Formula & Space group & System & Theory & Remark & Result & lab value \\
\hline
tetragonal AgPt$_2$ & I4/mmm & - & PBEsol & - & computed bandgap energy 0.00 eV & - \\
tetragonal Cu$_3$FeTi$_4$ & P4/mmm & - & vdW-DF & - & electronic DOS in a window of about ±0.2 eV centered on the Fermi energy 0.992 states/eV per atom; electron spin polarization in an energy window around E$_F$ 5.40 %; largest local magnetic moment (spin contribution) 0.720 μB & - \\
Cu4ZnCdAl2Te8 & Amm2 & +1% biaxial strain in the (001) plane & PBEsol & - & computed bandgap energy 0.00 eV & - \\
trigonal In$_5$Au$_3$Ag$_3$Pd & P3m1 & - & PBEsol & - & E$_f$ -0.07 eV/atom & - \\
cubic CdLa$_3$O$_4$ & Pm$\bar{3}$m & - & r²SCAN & - & bulk elastic modulus 120 GPa & - \\
triclinic C$_7$H$_{11}$NO$_5$ & P$\bar{1}$ & - & r²SCAN & doubtful & electron effective mass 6.99 m₀ & - \\
Pb4CdSe5 & R-3m & - & HSE06 & - & computed smallest direct gap 0.888 eV & - \\
monoclinic PtHfS$_4$ & C2/m & - & r²SCAN+D3(BJ) & - & harmonic mean of the directional hole effective masses 1.016 m₀ & - \\
rhombohedral barium stannate & R$\bar{3}$ & at 10 GPa & r²SCAN & - & mean atomic volume 14.9 Å³ per atom & BaSnO3 (Pm-3m) at ambient pressure: volume = 13.87 Å³/atom (diffraction) \\
orthorhombic antimony pentoxide & Pbam & - & HSE06 & - & computed bandgap energy 1.04 eV & Sb2O5 (phase not stated): band gap = 3.0 eV (anodic passive film on the metal) \\
Sr3Sb2P & P-62m & on the lattice of Ba3Sb2P & SCAN & doubtful: the gap is so narrow that the bands may be crossed or inverted & computed bandgap energy 0.12 eV & - \\
monoclinic PdAgCo$_2$ & P2$_1$/m & on the lattice of Co2NiPd & EV93 & - & electronic DOS in a window of about ±0.2 eV centered on the Fermi energy 0.696 states/eV per atom; electron spin polarization in an energy window around E$_F$ -63.66 %; largest local magnetic moment (spin contribution) 1.762 μB & - \\
hexagonal SnPtU & P$\bar{6}$2m & - & optB86b-vdW & - & electronic DOS in a window of about ±0.2 eV centered on the Fermi energy 2.201 states/eV per atom; electron spin polarization in an energy window around E$_F$ 69.02 %; largest local magnetic moment (spin contribution) 2.326 μB & - \\
cubic nickel germanide & P2$_1$3 & - & RPA@r²SCAN & - & E$_f$ -0.08 eV/atom & - \\
orthorhombic platinum manganese & Amm2 & - & PBEsol & not the ground state & mean atomic volume 14.4 Å³ per atom & MnPt (P4/mmm): volume = 13.79 Å³/atom (diffraction) \\
triclinic AlAsSSe$_3$ & P1 & on the lattice of AlPSSe3 & HISS+SOC & - & computed smallest direct gap 2.567 eV & - \\